Calculations on orthorhombic TaW (Cmme) with PBEsol (remark: without LO-TO splitting) yield a top optical phonon of 202 cm-1. With PET-OMat-S (machine-learned potential), we obtain for tetragonal TiV<sub>2</sub>Ir (P4<sub>2</sub>/mmc) (remark: without LO-TO splitting) a top optical phonon of 369 cm-1. With HSE06, we obtain for rhombohedral KLi<sub>4</sub>NBr<sub>2</sub> (R-3m) (remark: without LO-TO splitting) a top optical phonon of 699 cm-1. Calculations on cubic magnesium orthogermanate (Fd-3m) (+3% uniaxial strain parallel to [001]) with HISS (remark: without LO-TO splitting) yield a top optical phonon of 806 cm-1. Experimentally, unstrained Mg2GeO4 (Fd-3m) has a highest zone-centre phonon of 777 cm⁻¹ (powder, Raman).